How well do first-principles methods describe GaV4S8 (R3m)?

Net moment
- calculated, DFT (PBE): 0 μB/atom
- expt.: 0.06462 μB (saturation moment per atom, rhombohedral distorted lacunar spinel, 1.5 K, powder neutron diffraction)
- expt.: 0.06769 μB (saturation moment per atom, rhombohedral lacunar spinel, 1.5 K, powder neutron diffraction)
- expt.: 0.06154 μB (saturation moment per atom, single crystal, SQUID magnetization at 1 T along cubic <111>)
- expt.: 0.06692 μB (saturation moment per atom, rhombohedral distorted lacunar spinel, 1.8 K, SQUID magnetometry)

Band gap
- calculated, DFT (PBE): 0.21 eV
- expt.: 0.34 eV (rhombohedral lacunar spinel, single crystal, 10 K, infrared reflectivity)

Volume
- calculated, DFT (PBE): 17.54 Å³/atom
- expt.: 17.23 Å³/atom (diffraction)